Computed values

1. ordered GeS$_{0.125}$Se$_{0.75}$Te$_{0.125}$ (P1, triclinic), neutral vacancy on the Ge sublattice (site 4 of 8), 32 atoms per supercell: r2SCAN (remark: doubtful: it relaxed to a cell whose proportions differ from the given one's by over 8%) calculated widest gap near the Fermi level 0.352 eV, calculated gap between filled and empty levels 0.000 eV
2. MnSe$_{2}$O$_{5}$ (C2/c, monoclinic), neutral vacancy on the Mn sublattice, 32 atoms per supercell: HSE12s calculated widest gap near the Fermi level 2.816 eV, calculated gap between filled and empty levels 2.816 eV, net spin moment of the cell 13 μB, largest spin moment on one atom 4.472 μB
3. SrCaZn$_{2}$As$_{3}$ (P$\bar{1}$, triclinic): GAM calculated widest gap near the Fermi level 0.237 eV, calculated gap between filled and empty levels 0.237 eV
4. BaGaTaO$_{5}$ (C2/c, monoclinic), P substituting for O (site 1 of 3), 1 of 20 replaced: HISS calculated widest gap near the Fermi level 2.795 eV, calculated gap between filled and empty levels 2.795 eV, net spin moment of the cell 1 μB, largest spin moment on one atom 0.551 μB
5. ordered Cd$_{0.125}$Zn$_{0.875}$O (P3m1, trigonal), neutral vacancy on the O sublattice (site 5 of 8), 64 atoms per supercell: PBEsol calculated widest gap near the Fermi level 0.607 eV, calculated gap between filled and empty levels 0.607 eV
6. B4 MgSe: HSE06 calculated widest gap near the Fermi level 3.676 eV, calculated gap between filled and empty levels 3.676 eV [expt.: MgSe (zinc blende, F-43m): band gap 4.05 eV (300 K)]
7. SrGeP$_{2}$ (I$\bar{4}$2d, tetragonal): PBE0 calculated widest gap near the Fermi level 2.018 eV, calculated gap between filled and empty levels 2.018 eV
8. Cu2CrSe4, Al substituting for Cu in a sheet, 1 in 8: r2SCAN calculated widest gap near the Fermi level 0.221 eV, calculated gap between filled and empty levels 0.221 eV
9. InAl3P2As2 (Amm2), neutral As vacancy (next to 2 Al and 2 In), 32-atom cell: PBEsol (remark: doubtful: the moment doesn't fit the electron count, so bands are partly filled on this k-mesh) calculated widest gap near the Fermi level 0.682 eV, calculated gap between filled and empty levels 0.000 eV
10. Li$_{2}$HgBr$_{4}$ (I$\bar{4}$2m, tetragonal), neutral Hg-on-Li antisite, 35 atoms per supercell: HSE06 calculated widest gap near the Fermi level 2.158 eV, calculated gap between filled and empty levels 0.761 eV, net spin moment of the cell 1 μB, largest spin moment on one atom 0.355 μB
11. ordered Mg$_{0.25}$Zn$_{0.75}$S (Cm, monoclinic): HSE06 calculated widest gap near the Fermi level 3.585 eV, calculated gap between filled and empty levels 3.585 eV [expt.: Mg0.25Zn0.75S (alloy, P63mc): band gap 3.95 eV (film, 300 K, optical transmission)]
12. ordered LiCl$_{0.5}$Br$_{0.5}$ (P$\bar{4}$m2, tetragonal): HSE06 calculated widest gap near the Fermi level 6.495 eV, calculated gap between filled and empty levels 6.495 eV
13. InN, Ta substituting for In, 1 of 18 replaced: HSE06 calculated widest gap near the Fermi level 0.693 eV, calculated gap between filled and empty levels 0.000 eV [expt.: undoped InN (P63mc): band gap 0.7 eV (photoluminescence)]
14. Pb$_{6}$S$_{3}$Se$_{2}$Te (P$\bar{3}$m1, trigonal), neutral Se-on-S antisite (site 2 of 2), 36 atoms per supercell: PBE0 calculated widest gap near the Fermi level 1.411 eV, calculated gap between filled and empty levels 1.411 eV
15. ordered CdSe$_{0.625}$Te$_{0.375}$ (P3m1, trigonal), neutral vacancy on the Se sublattice (site 5 of 5), 48 atoms per supercell: r2SCAN calculated widest gap near the Fermi level 0.666 eV, calculated gap between filled and empty levels 0.666 eV
16. Ca$_{2}$LaTaO$_{6}$ (R$\bar{3}$, rhombohedral): HSE06 calculated widest gap near the Fermi level 5.374 eV, calculated gap between filled and empty levels 5.374 eV
17. ordered Mg$_{0.2}$Zn$_{0.8}$Te (I$\bar{4}$m2, tetragonal), Al substituting for Zn (site 1 of 2), 1 of 12 replaced: r2SCAN calculated widest gap near the Fermi level 1.775 eV, calculated gap between filled and empty levels 0.000 eV
18. Rb2K2CdBi2 (R-3m), Hg substituting for Cd, 1 in 4: HSE06 calculated widest gap near the Fermi level 0.865 eV, calculated gap between filled and empty levels 0.865 eV
19. ordered BiSeCl$_{0.5}$I$_{0.5}$ (P3m1, trigonal), Ge substituting for Bi (6-fold site), 1 of 8 replaced: DD-r2SCANH (remark: doubtful) calculated widest gap near the Fermi level 1.013 eV
20. delafossite YCuO2 (R-3m), P substituting for O, 1 in 26: HSE06 (remark: doubtful: the run may have ended in a false, metastable or unconverged electronic or spin state) calculated widest gap near the Fermi level 2.576 eV, calculated gap between filled and empty levels 0.000 eV [expt.: undoped YCuO2 (phase not stated): optical gap 3.5 eV]
21. H3GaNF3 (C2): r2SCAN+D4 calculated widest gap near the Fermi level 6.384 eV, calculated gap between filled and empty levels 6.384 eV
22. moissanite-6H (SiC), Ni substituting for Si (site 3 of 3), 1 of 24 replaced: PBEsol (remark: doubtful: the moment doesn't fit the electron count, so bands are partly filled on this k-mesh) calculated widest gap near the Fermi level 0.502 eV, calculated gap between filled and empty levels 0.000 eV [expt.: undoped SiC (α (mainly 6H), P63mc): band gap 2.86 eV (298 K)]
23. Ba2CoSi2O7 (P-421m): DD-PBE0 calculated widest gap near the Fermi level 5.682 eV, calculated gap between filled and empty levels 5.682 eV, largest spin moment on one atom 2.643 μB
24. ZnGaNO (Pca2$_{1}$, orthorhombic), P substituting for N, 1 of 8 replaced: TASK calculated widest gap near the Fermi level 2.306 eV, calculated gap between filled and empty levels 2.306 eV
25. Mn$_{3}$ZnF$_{8}$ (C222, orthorhombic): HSE06 (remark: not the ground state) calculated widest gap near the Fermi level 3.808 eV, calculated gap between filled and empty levels 3.808 eV, largest spin moment on one atom 4.496 μB
26. B1 AlN: BEEF-vdW calculated widest gap near the Fermi level 4.886 eV, calculated gap between filled and empty levels 4.886 eV [expt.: AlN (wurtzite, P63mc): band gap 6.02 eV (298 K)]
27. Fr$_{2}$Pd$_{3}$Te$_{4}$ (Fmmm, orthorhombic), Cs substituting for Fr, 1 of 8 replaced: r2SCANh+SOC calculated widest gap near the Fermi level 1.333 eV, calculated gap between filled and empty levels 1.333 eV
28. ordered Cd$_{0.25}$Hg$_{0.25}$Zn$_{0.5}$Te (R3m, rhombohedral), B substituting for Zn (site 2 of 2), 1 of 8 replaced: HSE06 calculated widest gap near the Fermi level 0.482 eV, calculated gap between filled and empty levels 0.000 eV
29. ordered Ga$_{0.625}$Al$_{0.375}$P$_{0.75}$As$_{0.25}$ (Cm, monoclinic): optB88-vdW calculated widest gap near the Fermi level 1.619 eV, calculated gap between filled and empty levels 1.619 eV
30. La$_{2}$CrO$_{6}$ (C2/c, monoclinic): HSE06 calculated widest gap near the Fermi level 3.542 eV, calculated gap between filled and empty levels 3.542 eV [expt.: band gap 2.39 eV (powder, diffuse reflectance absorption edge)]
31. Mg$_{3}$N$_{2}$ (Ia$\bar{3}$, cubic), Ni substituting for Mg, 1 of 24 replaced: r2SCAN+rVV10 calculated widest gap near the Fermi level 1.218 eV, calculated gap between filled and empty levels 1.218 eV [expt.: undoped Mg3N2 (anti-bixbyite, Ia-3): band gap 2.8 eV]
32. Cu2ZnSnSe4 (I-42m), Hf substituting for Sn, 1 in 5: HSE06 calculated widest gap near the Fermi level 0.985 eV, calculated gap between filled and empty levels 0.985 eV [expt.: undoped Cu2ZnSnSe4 (tetragonal, I-4): band gap 1.0 eV]